Computed values

- LiAlSi$_{2}$O$_{6}$ [C2/c]: HSE06+D3 lattice constant a 9.438 Å, lattice constant b 8.309 Å, lattice constant c 5.186 Å, cell angle β 110.47 degrees [experiment: a = 9.474, b = 8.39, c = 5.219 Å (powder, 295 K, X-ray diffraction, on the paper's own axes)]
- Os [P63/mmc]: rev-vdW-DF2 isotropic shear modulus 268 GPa, isotropic Young's modulus 660 GPa, isotropic Poisson's ratio 0.233, elastic constant C11 754 GPa, elastic constant C12 230 GPa, elastic constant C13 226 GPa [experiment: shear modulus = 275.2 GPa (single crystal, Hill average of measured single-crystal constants), Young's modulus = 620 GPa (hexagonal, 298 K), Poisson's ratio = 0.25 (hcp), C11 = 749.5 GPa (single crystal, 300 K), C12 = 229.9 GPa (single crystal, 300 K), C13 = 217.8 GPa (single crystal, 300 K)]
- Cs$_{2}$ZnSn$_{3}$Se$_{8}$ [P2$_{1}$2$_{1}$2$_{1}$], on the r2SCAN+rVV10 structure: HISS calculated least direct gap 2.35 eV [experiment: band gap = 2.12 eV (orthorhombic)]
- cubic perovskite KTaO$_{3}$: revTPSS isotropic shear modulus 129 GPa, isotropic Young's modulus 318 GPa, isotropic Poisson's ratio 0.235, elastic constant C11 448 GPa, elastic constant C12 76.0 GPa, elastic constant C13 76.0 GPa [experiment: shear modulus = 124 GPa, Young's modulus = 316 GPa, Poisson's ratio = 0.27, C11 = 393.6 GPa, C12 = 103 GPa (cubic, single crystal, 298 K)]